Calculated properties

Calculations on Nb4Ru5Al (P4/mmm) (on the lattice of Mo4Ru5Al) with DFT (PBEsol) yield a calculated band gap of 0.0 eV.

With DFT (LDA), we obtain for SiO2 (I41/amd) (remark: doubtful: it includes the strain energy of another functional's geometry) an energy relative to the Pa-3 structure of -270.3 meV/atom.

Calculations on Fe4AlSi3 (P4/mmm) with WC yield a density of states within about 0.2 eV of the Fermi level of 0.437 states/eV per atom.

Calculations on Cr6AlP (Pm-3) with RPA@r2SCAN yield an energy of formation of -0.2 eV/atom.

With DFT (LDA), we obtain for Sc3BiSe2 (Immm) (on the lattice of Sc3BiTe2) a density of states within about 0.2 eV of the Fermi level of 0.743 states/eV per atom.

Calculations on Pd2Rh2Cu (Cmcm) (on the lattice of Ni2Pd2Cu) with hybrid DFT (HSE06) yield a density of states within about 0.2 eV of the Fermi level of 0.930 states/eV per atom.

As measured, unstrained MnB4 (C2/m) has a density of 4.45 g/cm³ (X-ray density). Calculations on MnB4 (Pnnm) (+1% biaxial strain in the (100) plane) with DFT (PBEsol) yield a lattice constant a of 4.553 Å, a lattice constant b of 5.391 Å, a lattice constant c of 2.949 Å, a density of 4.504 g/cm³, a mean distance to the nearest neighbour of 1.783 Å and a shortest distance from B to its first shell of neighbours of 1.725 Å.

Measurements on RuAl (Pm-3m) find a band gap of 0 eV (metallic, no gap). With HISS, we obtain for CsCl-type RuAl a calculated band gap of 0.0 eV.

With rev-vdW-DF2, we obtain for epsilon-TeI4 (+2.4% biaxial strain in the (001) plane, other dimensions held) a mean electron mass of 1.24 m_e.

In the lab, SnNb2O6 (C2/c) shows a band gap of 2.4 eV. Calculations on foordite SnNb2O6 with hybrid DFT (HSE06) yield a calculated band gap of 2.5 eV.

With DFT (r2SCAN), we obtain for SrO2 (Pnma) (+1.6% biaxial strain in the (001) plane, other dimensions held) a median energy of the optical transitions of 9.969 eV and a mean in-plane stress, positive in tension of 2.641 GPa.

Calculations on CsCl-type VRu with BEEF-vdW yield a density of states within about 0.2 eV of the Fermi level of 1.770 states/eV per atom, a mean Fermi velocity of 2.808 10⁵ m/s, a shear modulus (Hill average) of 78.38 GPa, a Young's modulus (Hill average) of 212.6 GPa, an elastic constant C11 of 319.1 GPa and an elastic constant C12 of 210.2 GPa.

With HSEsol, we obtain for Ni5In3 (Cmmm) (+1.6% biaxial strain in the (010) plane) a calculated band gap of 0.0 eV.

With r2SCAN+SOC, we obtain for Sc6CuTeSe (P-6) a calculated band gap of 0.0 eV.

With hybrid DFT (HSE06), we obtain for La4AsP2Se (P2/m) a density of states within about 0.2 eV of the Fermi level of 0.233 states/eV per atom, a shear modulus (Hill average) of 46.66 GPa, a Young's modulus (Hill average) of 116.1 GPa, a Poisson's ratio (Hill average) of 0.244, a longitudinal speed of sound in a polycrystal of 4.921 km/s and a transverse speed of sound in a polycrystal of 2.863 km/s.

Calculations on C18H4Cl4As4S4 (P-1) (-3% uniaxial strain along [001]) with r2SCAN+D4 yield a volume of 16 Å³/atom.

Calculations on alpha-Mg2V2O7 (P21/c) (-1% uniaxial strain along [010]) with DFT (r2SCAN) (remark: without LO-TO splitting) yield a top optical phonon of 1003 cm-1.

With DFT (PBEsol), we obtain for MnCo2Al (Fm-3m) (-0.75% biaxial strain in the (001) plane) a volume of 11 Å³/atom.

Calculations on Ba2TlPCl2 (P-6m2) (+3% biaxial strain in the (0001) plane) with MACE-MPA-0 (machine-learned potential) yield an energy relative to the unstrained cell of 9.520 meV/atom and a mean in-plane stress, positive in tension of 1.311 GPa.

With rMS-RPBEl, we obtain for UPd4Al (F-43m) a calculated band gap of 0.0 eV.

As measured, UGe2 (Cmmm) has a band gap of 0 eV (orthorhombic, a metal, no gap). Calculations on UGe2 (Cmmm) with HSEsol yield a calculated band gap of 0.0 eV.

With hybrid DFT (HSE06), we obtain for TiMo2TaTe8 (P-6m2) a calculated band gap of 0.0 eV.

Calculations on LaNiAs (P63/mmc) with DFT (PBEsol) yield a volume of 20 Å³/atom.

Calculations on HfV2In (P4/mmm) with SCAN (remark: not the ground state; doubtful) yield a density of states within about 0.2 eV of the Fermi level of 1.290 states/eV per atom and a mean Fermi velocity of 2.211 10⁵ m/s.

With DFT (LDA), we obtain for ordered Sr0.5Ca0.5AuGa (P-3m1) (-3% uniaxial strain along [0001]) (remark: doubtful: the k-mesh, or the interpolation on it, may be too coarse) a density of states within about 0.2 eV of the Fermi level of 0.561 states/eV per atom.

With hybrid DFT (HSE06), we obtain for ordered Si0.5Sn0.5 (F-43m) a volume of 27 Å³/atom.

Calculations on L21 NbCo2Al (at 2 GPa) with DFT (LDA) yield a calculated band gap of 0.0 eV.

Calculations on hexagonal W2N3 (+3.6% uniaxial strain along [0001]) with r2SCAN+D3(BJ)-ATM yield a volume of 12 Å³/atom.

With WC, we obtain for Mg2CdHgTe4 (I-4) (+3% biaxial strain in the (001) plane, other dimensions held) a calculated smallest direct gap of 0.942 eV.

Calculations on BaBF5 (Pmn21) with hybrid DFT (HSE06) yield a calculated band gap of 9.9 eV.

Calculations on NiPt5 (P4/mmm) with DFT (PBEsol) yield an energy of formation of 0.0 eV/atom.

With N12, we obtain for Hg3SnSe3Te (Amm2) a volume of 25 Å³/atom.